Computed values

At the DFT (PBEsol) level, MgGeO3 (P4mm) shows a calculated VBM–CBM gap of 1.41 eV. Experimentally, MgGeO3 (Pbca) has an optical gap of 5.68 eV (polycrystal, 295 K, diffuse reflectance).
According to PBEsol+DMFT, orthorhombic La2CuO4 has a calculated VBM–CBM gap of 1.25 eV.